Computed values

Crystal	Space group	Case	observed	Functional	Computed E_gap [eV]
2H-CuGaO2	P6_3/mmc	-	CuGaO2 (Pna21): band gap 1.47 eV (powder, diffuse reflectance absorption edge)	mBJ	1.35
BaSrZr2O6	Cmmm	-	-	DFT (PBEsol)	3.15
YCd4SbO4	P4/mmm	at 2.5 GPa	-	hybrid DFT (HSE06)	0.76
WN2	P-6m2	-	-	hybrid DFT (HSE06)	1.70